First-principles data

LaPt2Si2 (I4/mmm) | PBE | magnetic moment 0.00 μB/atom
hexagonal Nd3CoNi2Ga3 (P-6) | PBE (remark: 4f moments left out) | magnetic moment 0.00 μB/atom
RbVMoCl6 (P3m1) | PBE | density 2.70 g/cm³ | energy above competing phases 63 meV/atom | cohesive energy 3.66 eV/atom
rhombohedral Na2CeI6 (R-3) | HSE06 | calculated band gap 1.92 eV
Mg4Mn5(AsO4)6 (P21/c) | r2SCAN+U | magnetic moment 0.00 μB/atom
cubic GdMg6Ag (Fm-3m) | r2SCAN | volume 23.4 Å³/atom
tetragonal LaIrI (P4/nmm) | r2SCAN | magnetic moment 0.00 μB/atom
monoclinic Na5NpO6 (C2/m) | PBE | magnetic moment 0.00 μB/atom
orthorhombic WRuB2 (Imm2) | r2SCAN | density 11.87 g/cm³ | cohesive energy 6.84 eV/atom | states at Fermi level 0.27 per eV per atom
hexagonal calcium chloride (P-62m) | r2SCAN+rVV10 | formation energy -2.76 eV/atom [experiment: CaCl2 (Pnnm): formation enthalpy -795.7 kJ/mol (298 K, experimental value from the JANAF tables)]
CsRbFe2Te4 (P2/c) | r2SCAN linear response, Monte Carlo | Néel temperature by linear response 290 K
SrZnSbAs (Pnma) | r2SCAN | formation energy -0.78 eV/atom
monoclinic Mg2ZnN2 (C2/c) | HSE06 | calculated least direct gap 2.15 eV
tetragonal CsPbLuF6 (I4mm) | PBE | magnetic moment 0.00 μB/atom
Sr2Fe6O11 (P1) | r2SCAN+U | volume 13.5 Å³/atom
orthorhombic ScIrGa2 (Cmcm) | r2SCAN | bulk modulus 129 GPa
trigonal AgNi2Cl7 (P-3) | r2SCAN | density 3.26 g/cm³ | energy above competing phases 61 meV/atom | cohesive energy 2.88 eV/atom
orthorhombic beryllium carbonate (Ama2) | HSE06 (remark: without LO-TO splitting) | highest zone-center phonon 1732 cm-1
Sc2V7O10 (P1) | r2SCAN+U | density 5.01 g/cm³ | energy above competing phases 23 meV/atom
orthorhombic K2CrOF5 (Cmcm) | r2SCAN+U | formation energy -2.74 eV/atom
chalcopyrite beryllium silicon nitride | HSE06 | calculated least direct gap 4.87 eV | density 3.27 g/cm³ | energy above competing phases -137 meV/atom [experiment: BeSiN2 (wurtzite, P63mc): density 3.24 g/cm³ (X-ray density)]
monoclinic Ra2NdFeO5 (P2_1/c) | r2SCAN+U (remark: 4f moments left out) | magnetic moment 0.00 μB/atom
orthorhombic cesium tetraiodoaluminate (Pnma) | r2SCAN+rVV10 | calculated band gap 3.67 eV
FeNi4P (C2/m) | r2SCAN | density 8.34 g/cm³ | energy above competing phases 156 meV/atom | cohesive energy 4.61 eV/atom | states at Fermi level 0.60 per eV per atom
tetragonal CsCo2O4 (I-4) | r2SCAN+U | density 3.81 g/cm³
tetragonal BiPdO2Cl (P4mm) | r2SCAN+rVV10 | magnetic moment 0.00 μB/atom
monoclinic Fe3RuV2O12 (Cc) | r2SCAN+U | density 5.01 g/cm³ | energy above competing phases 45 meV/atom
AsSeI (P3m1) | HSE06 | calculated least direct gap 1.75 eV
trigonal BaAlSnH (P3m1) | HSE06 | calculated band gap 1.07 eV
Tl2SnS3 (Pnma) | r2SCAN | formation energy -0.48 eV/atom
ScNi3Be (Pm-3m) | r2SCAN | volume 12.2 Å³/atom
monoclinic MnCrMoO6 (C2/m) | r2SCAN | volume 10.0 Å³/atom